DFT results

Experimentally, Y2O3 (Ia-3) has an electron affinity of 1.84 eV. At the PBEsol level, the (0001) facet of yttrium(III) oxide (space group R$\bar{3}$c) (10.0-Å-thick slab) shows a conduction band minimum below the vacuum level of 1.19 eV. According to PBE+D3(BJ), a nanosheet of HfSSe (space group C2/m) (number of layers: 2) has an electron effective mass m* of 0.32 m0. When CsCdBr3 (Pm-3m) is measured, the volume is 30.28 Å³/atom (diffraction). According to MACE-MPA-0 (machine-learned potential), cubic caesium cadmium bromide has an average volume per atom of 36.0 Å³/atom. At the PBE level, a substitutional Cd impurity at the Cu site in CuGaI$_{4}$ (space group I$\bar{4}$) (substituted fraction x = 1/5) (remark: doubtful: it includes the strain energy of another functional's geometry) shows a substitution energy of 0.30 eV. At the PBEsol level, a (100)-oriented slab of RbAuS (approx. thickness 10 Å, Tl instead of the outermost Au) shows a valence band maximum below the vacuum level of 4.57 eV. According to LDA (VWN), CdSnPbCl₆ (space group P312) (remark: doubtful) has a hole effective mass (harmonic mean over directions) of 0.744 m0. According to PBEsol, Heusler ZrCu$_{2}$Al has an average volume per atom of 14.7 Å³/atom. At the PBEsol level, Al$_{3}$In$_{3}$SbAs$_{4}$P (space group Cm) shows an electron effective mass m* of 0.07 m0.